Within AMSET without the carriers' screening of phonons (r2SCAN's bands fitted to HSE06's, with spin-orbit coupling), rhombohedral Mg₅SiSb₂ (No. 166) (temperature: 300, bands: hse06, carriers: electrons, doping: 19) is found to have a Seebeck coefficient with 10¹⁹ electrons per cm³ at 300 K by AMSET of -194 μV/K, a peak power factor with electrons at 300 K by AMSET of 12.8 μW/(cm K²), a peak power factor with electrons at 300 K by AMSET along the best axis of 13.9 μW/(cm K²), a ratio of the best axis's peak power factor with electrons at 300 K by AMSET to the worst axis's at that doping of 1.3 and a peak figure of merit with electrons at 300 K for an assumed lattice of 0.29.
rhombohedral Pt₂SiS₆ (No. 148) was studied in Boltzmann equation in r2SCAN+rVV10, where its share of the lattice thermal conductivity that is tunnelling between modes at 300 K by the Boltzmann equation in r2SCAN equals 0.24 %, its mean width of the phonons, as a share of their frequency, at 300 K by the Boltzmann equation in r2SCAN equals 0.36 % and its mean lattice thermal conductivity in r2SCAN with dispersion forces at 300 K equals 40.4 W/(m K).
Within r2SCAN, Sm2O2(O2) (C2/m) is found to have a volume of 13.8 Å³ per atom.
Within r2SCAN, the (130) surface of LiMgBi (Cmmm) (remark: perhaps lowered by a distortion) is found to have a surface energy of 0.19 J/m².
Within r2SCAN, the (110) face of tetragonal ordered Hf₀.₄Zr₀.₂Ti₀.₄N (No. 139) is found to have a surface energy of 1.53 J/m².
Within Boltzmann equation in r2SCAN, with Y's mass set to 165, tetragonal YPaO₄ (No. 123) (temperature: 300, mass of: Y, mass: 165.0) is found to have a mean lattice thermal conductivity at 300 K by the Boltzmann equation in r2SCAN, with one element's mass changed of 11.51 W/(m K), a lattice thermal conductivity in its best direction at 300 K by the Boltzmann equation in r2SCAN, with one element's mass changed of 12.28 W/(m K), a lattice thermal conductivity in its worst direction at 300 K by the Boltzmann equation in r2SCAN, with one element's mass changed of 9.97 W/(m K), a ratio of the best direction's lattice thermal conductivity to the worst's at 300 K by the Boltzmann equation in r2SCAN, with one element's mass changed of 1.23, a mean lattice thermal conductivity with one isotope of each element at 300 K by the Boltzmann equation in r2SCAN, with one element's mass changed of 11.51 W/(m K) and a mean width of the phonons, as a share of their frequency, at 300 K by the Boltzmann equation in r2SCAN, with one element's mass changed of 2.47 %.
Within r2SCAN+rVV10, GaGe2SbTe6 (P1) is found to have a lattice thermal conductivity along a at 300 K by the Boltzmann equation in r2SCAN of 0.67 W/(m K), a lattice thermal conductivity along b at 300 K by the Boltzmann equation in r2SCAN of 0.65 W/(m K), a lattice thermal conductivity along c at 300 K by the Boltzmann equation in r2SCAN of 0.57 W/(m K), a free path beyond which half of the heat is carried at 300 K by the Boltzmann equation in r2SCAN of 16.4 nm, a mean lattice thermal conductivity with one isotope of each element at 300 K by the Boltzmann equation in r2SCAN of 0.64 W/(m K) and a share of the heat-carrying phonons' scattering that is by four-phonon collisions at 300 K by the Boltzmann equation in r2SCAN of 17.0 %.
tetragonal PtGe₂O₆ (No. 136) was studied in r2SCAN, where its volume equals 9.9 Å³ per atom.
BaSe2 (C2/c) (temperature: 600, bands: hse06, carriers: electrons, doping: 19) was studied in AMSET without the carriers' screening of phonons (r2SCAN's bands fitted to HSE06's, with spin-orbit coupling), where its mobility of electrons at 600 K by AMSET equals 20 cm²/(V s), its mobility of electrons at 600 K by AMSET along the second-best axis equals 12 cm²/(V s), its share of polar phonons in the pure crystal's scattering of electrons at 600 K equals 87 %, its rate at which polar phonons scatter electrons in the pure crystal at 600 K equals 259.7 per ps, its mobility with 10¹⁹ electrons per cm³ at 600 K by AMSET equals 18 cm²/(V s) and its conductivity with 10¹⁹ electrons per cm³ at 600 K by AMSET equals 28 S/cm.
Within phonons at Γ and the response to a field (r2SCAN+rVV10), BaMgHgSb2 (Pnma) (temperature: 600, bands: hse06, carriers: electrons, doping: 19) is found to have a static permittivity, as AMSET was given it of 30.1 and a polar phonon's effective energy of 11 meV.
Within r2SCAN, tetragonal Gd₃Mg₂AlSi₂O₁₂ (No. 142) (remark: the magnetic order is undecided) is found to have a net moment of 0.00 μB per atom.
Within Boltzmann equation in r2SCAN, rhombohedral LaFe₆Pt₂TlSb₂₄ (No. 148) (temperature: 300) is found to have a mean lattice thermal conductivity in r2SCAN at 300 K of 2.3 W/(m K), a lattice thermal conductivity in its worst direction at 300 K by the Boltzmann equation in r2SCAN of 2.11 W/(m K), a ratio of the best direction's lattice thermal conductivity to the worst's at 300 K by the Boltzmann equation in r2SCAN of 1.13, a mean width of the phonons, as a share of their frequency, at 300 K by the Boltzmann equation in r2SCAN of 0.85 % and a share of the lattice thermal conductivity that is tunnelling between modes at 300 K by the Boltzmann equation in r2SCAN of 9.92 %.
rhombohedral ordered Mg₀.₈Zn₀.₂Se (No. 160) was studied in Boltzmann equation in r2SCAN+rVV10, where its share of the lattice thermal conductivity that is tunnelling between modes at 300 K by the Boltzmann equation in r2SCAN equals 0.98 %, its ratio of the best direction's lattice thermal conductivity to the worst's at 300 K by the Boltzmann equation in r2SCAN equals 1.39, its lattice thermal conductivity in its worst direction at 300 K by the Boltzmann equation in r2SCAN equals 10.80 W/(m K), its mean width of the phonons, as a share of their frequency, at 300 K by the Boltzmann equation in r2SCAN equals 0.75 % and its mean lattice thermal conductivity in r2SCAN with dispersion forces at 300 K equals 13.6 W/(m K).
LiY3MgAs4 (R3m) was studied in r2SCAN+rVV10, where its free path beyond which half of the heat is carried at 300 K by the Boltzmann equation in r2SCAN equals 41.3 nm and its share of the heat-carrying phonons' scattering that is by four-phonon collisions at 300 K by the Boltzmann equation in r2SCAN equals 8.3 %.
VTc4Si3 (I4/mcm) (spin-orbit: if heavy) was studied in r2SCAN, where its logarithmic mean energy of the phonons that couple in r2SCAN, with any correction for spin-orbit coupling equals 16.1 meV, its London penetration depth without defects in r2SCAN, with any correction for spin-orbit coupling equals 103 nm, its coherence length without defects in r2SCAN, with any correction for spin-orbit coupling equals 5 nm, its spread of the superconducting gap over the Fermi surface in r2SCAN, with any correction for spin-orbit coupling equals 39 % and its product of λ and the phonons' mean square energy in r2SCAN, with any correction for spin-orbit coupling equals 569 meV².
Li5Al3B2Te10 (I-4) (gap: own, wavelength: 532, thickness: 500) was studied in r2SCAN, where its calculated height of the onset of absorption above the band gap equals 0.37 eV, its calculated Kane energy of the transition across the least direct gap equals 0.00 eV, its refractive index at 532 nm equals 2.58 and its birefringence at 532 nm equals 0.046.
RuOsP8 (P-31c) was studied in r2SCAN, where its density equals 5.98 g/cm³, its energy above competing phases equals 210 meV/atom and its cohesive energy equals 4.43 eV/atom.
The (01-15) surface of CsK8Br (P3m1) was studied in r2SCAN+rVV10, where its surface energy equals 0.14 J/m².
Within HSE06, triclinic Cd₂Te₃O₈ (No. 1) is found to have a calculated least direct gap of 4.68 eV.
Within G0W0@r2SCAN (with r2SCAN's spin-orbit coupling added), monoclinic Li₇I₈ (No. 5) is found to have a calculated least direct gap by G0W0 with spin-orbit coupling of 4.10 eV and a calculated excess of the least direct gap over the band gap by G0W0 with spin-orbit coupling of 0.25 eV.
In experiments on VOF3 (P21/c), the volume is 13.02 Å³/atom (183 K, diffraction). monoclinic vanadium(V) oxyfluoride (VOF₃) (No. 14) was studied in r2SCAN, where its volume equals 13.6 Å³ per atom.
Within r2SCAN+rVV10, the (100) surface of KGeNbO5 (P-1) (remark: perhaps lowered by a distortion) is found to have a surface energy of 1.02 J/m².
Within rev-vdW-DF2, Rh3AlBi2 (P-62m) is found to have a net moment of 0.00 μB per atom.
Within Boltzmann equation in r2SCAN, monoclinic ordered Cu₂Mg₀.₅Zn₀.₅GeO₄ (No. 10) (temperature: 300) is found to have a mean lattice thermal conductivity at 300 K by the Boltzmann equation in r2SCAN of 15.04 W/(m K), a lattice thermal conductivity in its worst direction at 300 K by the Boltzmann equation in r2SCAN of 10.79 W/(m K), a ratio of the best direction's lattice thermal conductivity to the worst's at 300 K by the Boltzmann equation in r2SCAN of 2.13, a mean width of the phonons, as a share of their frequency, at 300 K by the Boltzmann equation in r2SCAN of 1.59 % and a share of the lattice thermal conductivity that is tunnelling between modes at 300 K by the Boltzmann equation in r2SCAN of 2.77 %.